Simulation summary

InGeTe3 in P-31m by an optimally tuned hybrid with spin-orbit coupling -> theoretical band gap 0.89 eV
copper aluminium ditelluride in I-42d by r2SCAN+rVV10 -> lattice thermal conductivity along a at 300 K by the Boltzmann equation in r2SCAN 11.06 W/(m K), lattice thermal conductivity along b at 300 K by the Boltzmann equation in r2SCAN 11.06 W/(m K), lattice thermal conductivity along c at 300 K by the Boltzmann equation in r2SCAN 10.71 W/(m K), free path beyond which half of the heat is carried at 300 K by the Boltzmann equation in r2SCAN 198.5 nm, mean lattice thermal conductivity with one isotope of each element at 300 K by the Boltzmann equation in r2SCAN 11.20 W/(m K), share of the heat-carrying phonons' scattering that is by four-phonon collisions at 300 K by the Boltzmann equation in r2SCAN 17.0 % [measured: thermal conductivity 5.6 W/(m K) (300 K, less the electrons' part), thermal conductivity 0.032 W/(cm K) (chalcopyrite)]